DFT results

TiIrZnAl in F-43m was studied in GGA-PBEsol, where its calculated band gap equals 0.3 eV.
HfZr2GeO8 in P2/m was studied in HSE06, where its calculated band gap equals 4.1 eV.
Within r²SCAN, Ba4Tl3InP4 in Cm is found to have a calculated band gap of 1.0 eV.
Within HSE06, Al2InPAs2 in I-4m2, no. 119 is found to have a calculated band gap of 2.1 eV.
Experimentally, Zr2N2S (P63/mmc) has an optical gap of 2.9 eV (film, nanostructure, 99 nm, ellipsometry). α-Zr2N2S (uniaxial strain ε = -0.8% along [0001]) was studied in HSE06, where its calculated band gap equals 1.5 eV.
When AgAlS2 (I-42d) at ambient pressure is measured, the band gap is 3.13 eV (single crystal, room-temperature gap). Within HSE06, AgAlS2 (silver aluminum sulfide) in Pna21, no. 33 (at 4 GPa) is found to have a calculated band gap of 3.4 eV.
Within HSEsol, Zn4CsP3 in P4/mmm, no. 123 (uniaxial strain ε = +1.2% along [001]) is found to have a calculated band gap of 0.9 eV.
SnCd4Te5 in R-3m, no. 166 was studied in HSE06, where its calculated band gap equals 0.0 eV.
Nb2MoN3 in P63/mmc, no. 194 was studied in HSE06, where its calculated band gap equals 0.0 eV.
Within N12, Al3AgFeMn in I4/mmm, no. 139 is found to have a calculated band gap of 0.0 eV.
Within GGA-PBEsol, HgZn2S3 in C2 is found to have a calculated band gap of 1.2 eV.
Within HSE06, Ga2In4P3As3 in Pmm2, no. 25 (fixed In4Ga2P3Sb3 cell) is found to have a calculated band gap of 0.2 eV.